DFT results

When Nb4BAs3 (space group P-6m2) is calculated with r2SCAN, the magnetic moment is 0.00 Bohr magnetons per atom.

When Rb7Au3O2 (space group I4/mmm) is calculated with r²SCAN+rVV10, the theoretical band-gap energy is 0.33 eV.

We ran linear response in PBEsol on YCuPb (space group P63mc) and found that its λ is 0.08.

We ran r2SCAN on lutetium borate (space group Cmcm) and found that its magnetic moment is 0.00 Bohr magnetons per atom.

We ran r²SCAN+rVV10 on Cu2TiSi2 (space group I4/mmm) and found that its mean atomic volume is 13.3 A^3/atom.

We ran phonons alone in PBEsol, at 300 K on BaNi2Si (space group Pmmn) and found that its 300 K mean free path of conduction electrons is 9.5 nm.

When MgAgNaTe2 (space group Pmc2_1) is calculated with r²SCAN+rVV10, the mean atomic volume is 28.6 A^3/atom.

We ran r²SCAN+rVV10 on FeRbSe2 (space group C2/c) and found that its conduction-band density of states effective mass is 4.58 m0, its lightest principal electron mass is 2.16 m0, its m*_e along the heaviest axis is 11.5 m0, its vertical energy gap from the conduction band edge to the next band up is 0.13 eV, its DOS effective mass m_d* for holes is 1.75 m0 and its minimum eigenvalue of the hole effective-mass tensor is 0.63 m0.

We ran r²SCAN, of the electrons alone, at long wavelengths on ScAuSe2 (space group R-3m) and found that its linear birefringence is 0.415 and its n is 2.811.

We ran optB88-vdW on MoNbHg2Se4 (space group Pmm2) and found that its magnetic moment is 0.00 Bohr magnetons per atom.

When Zr2Br3Cl3 (space group P-62m) is calculated with r²SCAN+rVV10 (remark: without LO-TO splitting), the top zone-centre optical mode is 317 cm⁻¹.

We ran HSE06 on NbInO3 (space group I4_1md) and found that its theoretical band-gap energy is 0.43 eV.

We ran r2SCAN on NaTbMo2O8 (space group I-4) (remark: 4f levels left out) and found that its theoretical min. direct gap is 3.63 eV.

We ran HSE06+D3 on SnAsI (space group R3m) and found that its theoretical min. direct gap is 1.50 eV, its ρ is 5.49 g/cm3 and its energy above the convex hull of competing phases is 136 meV/atom.

We ran r2SCAN on magnesium imide (space group P4/nmm) and found that its mean atomic volume is 11.3 A^3/atom. In experiments on MgNH (P6/m), the volume is 11.87 Å³/atom (300 K, diffraction).

We ran r2SCAN on lutetium fluoride (space group Pnma) and found that its mean atomic volume is 11.6 A^3/atom.